MACE-MPA-0 (machine-learned potential) run on platinum cobalt silicide (PtCo3Si4) (Amm2, no. 38), (010)-plane biaxial strain: +1% finished: cell volume per atom = 12 Å^3/atom
DFT (PBE) run on B2 MgAu finished: compression modulus = 83 GPa
DFT (PBE) run on scandium thallium sulfide (ScTlS2) (P6_3/mmc, no. 194), (10-10)-plane biaxial strain: +1.2% finished: cell volume per atom = 24 Å^3/atom
PET-OMat-S (machine-learned potential) run on EuAgBi (P63/mmc), +1% biaxial strain in the (0001) plane finished: strain energy E_s = 1.856 meV atom⁻¹, mean in-plane stress σ_∥ (positive = tensile) = 1.038 GPa
PET-OMat-S (machine-learned potential) run on Cd2Mn3O8 (C2/m), +3% biaxial strain in the (010) plane, other dimensions held finished: strain energy E_s = 18.41 meV atom⁻¹, mean in-plane stress σ_∥ (positive = tensile) = 7.712 GPa
DFT (PBE) run on palladium tin nitride (Pd4SnN4) (P-43m, no. 215) finished: density of electronic states g(E) within roughly 0.2 eV on either side of the Fermi level = 0.953 states/eV per atom
DFT (PBE) run on titanium vanadium oxide (TiVO4) (I-4m2, no. 119), (110)-plane biaxial strain: -3% finished: total magnetic moment per atom = 0.2 μB per atom
Stillinger-Weber (force field) run on Hg3 S1 Se2 (I-4m2, no. 119) finished: C44 = 24.66 GPa, polycrystalline Poisson's ratio ν (Hill average) = 0.339, longitudinal wave speed c_L in a polycrystal = 3.218 km/s, transverse wave speed c_T in a polycrystalline solid = 1.587 km/s, elastic Debye temperature θ_D = 176.7 K
MACE-MPA-0+D3(BJ) (machine-learned potential) run on Si2CO6 (C2) finished: cell volume per atom = 10 Å^3/atom
DFT (PBE) run on Ag (C2/m, no. 12) finished: cell volume per atom = 18 Å^3/atom; vs lab value: Ag (Fm-3m): volume = 17.06 Å³/atom (diffraction)
DFT (PBE) run on wurtzite GaAs, (10-10)-plane biaxial strain: +1% finished: minimum optical phonon frequency ω_min at the Γ point (imaginary modes negative) = 56.39 1/cm
PET-MAD-S 1.6 (machine-learned potential) run on B1 Mo2 P1 W2 (P2_1, no. 4), under uniaxial strain of +1% in the [100] direction finished: cell volume per atom = 14 Å^3/atom
hybrid DFT (HSE06) run on O2 S1 Sn1 Ti1 (Pmm2, no. 25) finished: theoretical minimum vertical band gap = 0.416 eV
DFT (PBEsol) run on zirconium oxide (ZrO2) (P4_2/nmc, no. 137), ε = +3.6% along [110], all other strain components zero finished: low-frequency dielectric constant = 176; vs lab value: unstrained ZrO2 (tetragonal, P42/nmc): static permittivity = 26 (ceramic, 298 K, at 100 kHz)
DFT (PBE) run on cubic perovskite PbTiO3 finished: cell volume per atom = 13 Å^3/atom; vs lab value: PbTiO3 (P4mm): volume = 12.62 Å³/atom (298 K, diffraction)
r²SCAN+D3(BJ) run on Al1 O4 P1 (I-42m, no. 121) finished: theoretical minimum vertical band gap = 6.526 eV